Computed values

Within TPSS, SnSiO4 in Pc, no. 7 (+2% biaxial strain in the (001) plane) is found to have a conduction-band effective mass of 0.61 m0.
Within PBE, PbPd3S4 in Pmmm, no. 47 is found to have a calculated electronic band gap of 0.00 eV.
When unstrained SiC (6H, P63mc) is measured, the electron mass is 0.69 m_e. Within r²SCAN, 6H-SiC in P6_3mc, no. 186 (+0.5% biaxial strain in the (0001) plane) is found to have a conduction-band effective mass of 0.47 m0.
Ba2PdO3 in Immm (-1.5% biaxial strain in the (001) plane) was studied in r²SCAN, where its longest Pd bond length in the first coordination shell equals 2.067 Å and its lattice strain perpendicular to the (001) planes equals 0.924 %.
In experiments on LaNi5 (P6/mmm), the volume is 14.46 Å³/atom (diffraction). Within vdW-DF, CaCu5-type LaNi5 in P6/mmm, no. 191 is found to have a volume per atom of 15.0 Å3/atom.
Within LDA, AlSb (-3% uniaxial strain along [111], other dimensions held) is found to have an elastic strain energy of 8.860 meV atom⁻¹ and a σ (uniaxial, tension positive) of -3.388 GPa.
Within PBE, Y3AlO6 in Cm, no. 8 is found to have a calculated lowest direct bandgap of 4.049 eV.
SrZrO3 in Imma, no. 74 was studied in r²SCAN, where its calculated electronic band gap equals 4.16 eV.
Ti3Mn in Cmmm, no. 65 was studied in PET-OMat-S (machine-learned potential), where its formation energy equals -0.02 eV atom⁻¹.
Sn2PbSi in Pmm2, no. 25 was studied in PET-OMat-S (machine-learned potential), where its volume per atom equals 33.8 Å3/atom.
Mg2ZnO3 in P-3m1, no. 164 (+3% biaxial strain in the (0001) plane) was studied in PBEsol, where its calculated electronic band gap equals 2.80 eV.
Within PET-OMAD-S (machine-learned potential), CdSn2O3 in C2/m, no. 12 (+2.4% uniaxial strain along [010]) is found to have an elastic strain energy of 4.336 meV atom⁻¹ and a σ (uniaxial, tension positive) of 3.227 GPa.
Measurements on unstrained Ta2O5 (Amm2) find a band gap of 4.0 eV (powder, diffuse reflectance). Ta2O5 in Cmmm, no. 65 (+3% uniaxial strain along [001]) was studied in HSE06@PBE, where its calculated electronic band gap equals 3.83 eV.
Within PBEsol, HfTiCu2Ge2 in I4mm (+1.2% biaxial strain in the (110) plane) is found to have a calculated electronic band gap of 0.00 eV.
Within LDA, GeSi3C6 in R3m is found to have an average DOS within approximately ±0.2 eV of the Fermi level of 0.172 states/eV per atom.
Sc2InP3 in P-6m2, no. 187 (at 5 GPa) was studied in r²SCAN, where its a-axis length equals 3.722 Å, its unit cell dimension c equals 9.505 Å, its crystal density equals 4.335 g/cm3, its average nearest-neighbor distance equals 2.647 Å and its mean bond length between the In site and its 6 nearest neighbours equals 2.716 Å.
KAg3O2 in P-3m1 was studied in PBE, where its volume per atom equals 23.9 Å3/atom.
MgCdZn2S4 in P3m1 was studied in SevenNet-l3i5 (machine-learned potential), where its volume per atom equals 22.4 Å3/atom.
Within SevenNet-0 (machine-learned potential), Li2ZnSnS4 in I-4 is found to have a G_VRH of 16.87 GPa, an aggregate Young's modulus Y (VRH) of 43.78 GPa, an elastic stiffness constant C11 of 47.95 GPa, an elastic stiffness constant C12 of 25.78 GPa, an elastic stiffness constant C13 of 31.02 GPa and an elastic stiffness constant C33 of 54.96 GPa.
HfZr2NbO8 in Pmm2, no. 25 (+2.4% biaxial strain in the (001) plane) was studied in PBE, where its elastic strain energy equals 20.87 meV atom⁻¹ and its average in-plane stress (tensile positive) equals 12.27 GPa.
HfGeSi in F222, no. 22 was studied in PET-OMat-S (machine-learned potential), where its frequency of the lowest Γ-point optical mode (negative values denote imaginary frequencies) equals 103.4 1/cm.
RbKRe4As4 in C2/m, no. 12 (+1.5% biaxial strain in the (010) plane) was studied in LDA, where its average DOS within approximately ±0.2 eV of the Fermi level equals 0.537 states/eV per atom.
NaPF4 in Cmcm, no. 63 was studied in PBEsol, where its formation energy equals -2.43 eV atom⁻¹.
Within PBE, CsBiO2 in R-3m, no. 166 is found to have a crystal density of 7.545 g/cm3, an average nearest-neighbor distance of 2.626 Å, an a-axis length of 3.712 Å, a unit cell dimension c of 20.69 Å and a mean bond length between the Cs site and its 6 nearest neighbours of 3.077 Å.
HfSiO4 in I41md was studied in HSE06@PBE, where its calculated lowest direct bandgap equals 5.046 eV.
Within PBEsol, CaCdGeP2 in P63mc (+1% uniaxial strain along [11-20]) is found to have a frequency of the lowest Γ-point optical mode (negative values denote imaginary frequencies) of 32.94 1/cm.
Within PBE, LaYAl2O6 in P-3m1, no. 164 is found to have a total (electronic + ionic) dielectric constant of 20.5.
CuC5N3H4S in P2_1, no. 4 (+1% biaxial strain in the (001) plane) was studied in r2SCAN+D3(BJ) (remark: doubtful: the k-points may have missed a band edge, or a crossing of bands), where its conduction-band effective mass equals 5.32 m0.
Within r2SCAN+rVV10, an atomically thin sheet of GeSe (+3% biaxial strain in its plane) is found to have an E_vac − E_CBM of 3.51 eV.
Experiment gives LaScO3 (Pnma) a volume of 13.31 Å³/atom (diffraction). LaScO3 in C2/m, no. 12 was studied in r²SCAN, where its volume per atom equals 16.3 Å3/atom.
rock-salt VC in Fm-3m (+1% biaxial strain in the (001) plane) was studied in PBEsol, where its average DOS within approximately ±0.2 eV of the Fermi level equals 0.556 states/eV per atom, its average electron speed at the Fermi level equals 4.736 10⁵ m/s, its elastic strain energy equals 3.972 meV atom⁻¹ and its average in-plane stress (tensile positive) equals 7.397 GPa.
AgMnSi in F-43m, no. 216 was studied in PBE (remark: without LO-TO splitting), where its top zone-centre optical mode equals 233 1/cm.